We ran PBEsol+U on rhombohedral BiFeO3 [R3c] (at 6 GPa) and found that its volume is 11.6 Å³/atom. Experiment gives BiFeO3 (R3c) at ambient pressure a volume of 12.46 Å³/atom (298 K, diffraction).